Calculated properties

At the HISS+SOC level, the (10-11) surface of RaCa2As2 [P-3m1] (11.2 Å film) shows an electron affinity of 1.60 eV.
At the EAM (force field) level, Ti3Mo2Co [P4/mmm, tetragonal] shows a lowest optical phonon at the zone centre (negative if imaginary) of 118.1 cm⁻¹.
According to HLE17, BiAlTe3 [P21/m] has a mean electron mass of 0.30 electron masses.
In the lab, bulk Ca2V2O7 (P-1) shows a band gap of 2.67 eV (powder, UV-visible absorption edge). According to PBEsol+U, the (110) surface of Ca2V2O7 [C2/m] (16.7 Å film) has a calculated band gap of 3.46 eV.
According to DFT-HSE06, a (100)-oriented double perovskite Sr2CuWO6 surface (10.7 Å thin film) (remark: doubtful: it includes the strain energy of another functional's geometry) has a surface energy of 1.00 J/m².
According to HISS, a neutral Sr interstitial in Sr4PtPd5P6 [Immm] (32-atom cell) has a density of states within about 0.4 eV of the Fermi level of 0.220 states/eV per atom.
At the DFT-r2SCAN level, copper replacing molybdenum in Cr3Si-type Mo3Sn (1 out of 24) shows a lattice constant a of 5.089 Å, a mean distance from the doped site to its 14 nearest neighbours of 2.956 Å and a change in volume per atom of -0.260 %.
According to r2SCAN+D3(BJ), a neutral vacant hafnium site (next to 4 S and 2 Se) in a sheet of ordered HfS1.6Se0.4 (pure-element reservoirs, 30-atom supercell) (remark: doubtful: it includes the strain energy of another functional's geometry) has a defect formation energy of 7.93 eV.
According to r2SCAN-L, a neutral platinum-on-silver antisite defect (next to 6 Ag and 6 Pt) in Pt4Ag5 [I4/mmm, tetragonal] (27-atom simulation cell) has a density of states within about 0.4 eV of the Fermi level of 0.729 states/eV per atom.
At the SOGGA level, magnesium replacing titanium in Ti2PdZn [I4/mmm, tetragonal] (1 out of 18) shows a density of states within about 0.4 eV of the Fermi level of 1.090 states/eV per atom.
At the DFT-PBEsol level, gold replacing cobalt in CsCl-type CoSi [Pm-3m, cubic] (3.7% Au doping) shows a density of states within about 0.4 eV of the Fermi level of 0.753 states/eV per atom, a spin polarisation near the Fermi level of -24.55 %, a net spin moment of the cell of 8.936 μB and a largest spin moment on one atom of 0.380 μB.
According to PBEsol+DMFT, ScNbAs [Fmmm] has a largest lasting moment of a d shell in the paramagnet of 0.076 μB, a largest instantaneous moment of a d shell of 1.704 μB and a mass enhancement of the quasiparticles of 1.053.
At the DFT-HSE06 level, Bi substituting for Sb (next to 1 Co, 1 Rh and 2 Sb) in RhCo3Sb12 [R-3] (1 in 24) shows a substitution energy of 0.49 eV.
According to DFT-r2SCAN, BaCu2O3 [P2/m] has a lattice constant a of 3.987 Å, a lattice constant b of 3.889 Å, a lattice constant c of 6.116 Å, a density of 5.786 g/cm³, a mean distance to the nearest neighbour of 2.031 Å and a mean distance from Ba to its 8 nearest neighbours of 2.791 Å.
According to DFT-PBEsol, antimony replacing zirconium in rock-salt ZrN (1 out of 16) has a density of states within about 0.4 eV of the Fermi level of 0.307 states/eV per atom.
According to DFT-PBEsol, a neutral yttrium-on-indium antisite defect in YAuIn [P31m, trigonal] (27-atom simulation cell) has a density of states within about 0.4 eV of the Fermi level of 0.467 states/eV per atom.
According to r2SCAN+SOC, a neutral vacant aluminum site in RhCuAl2 [Fm-3m, cubic] (pure-element reservoirs, 32-atom supercell) (remark: doubtful) has a defect formation energy of 1.83 eV.
At the DFT-HSE06 level, Ca2RhIn3 [P6_3/mmc, hexagonal] shows a density of states within about 0.4 eV of the Fermi level of 0.415 states/eV per atom.
According to DFT-HSE06, a (111)-oriented Ti6Ga2O surface [Fm-3m, cubic] (4.6 Å thin film) has a calculated band gap of 0.00 eV.
According to DFT-r2SCAN, PbSnSSe [Cm, monoclinic] has a volume of 27.8 Å³ per atom.
At the DFT-PBEsol level, Bi substituting for Tl in TlTe [C2/c] (1 in 16) shows a density of states within about 0.4 eV of the Fermi level of 0.220 states/eV per atom.
According to DFT-PBEsol, the (001) surface of alpha-GaBr2 [Pnna] (5.0 Å film) has a calculated smallest direct gap of 2.993 eV.
According to DFT-HSE06, YWN3 [R3c, rhombohedral] has a calculated widest gap near the Fermi level of 2.509 eV and a calculated gap between filled and empty levels of 2.509 eV.
According to DFT-PBEsol, a neutral vacant palladium site in Ba2Pd6SnP [R-3m, rhombohedral] (pure-element reservoirs, 30-atom supercell) has a defect formation energy of 1.14 eV.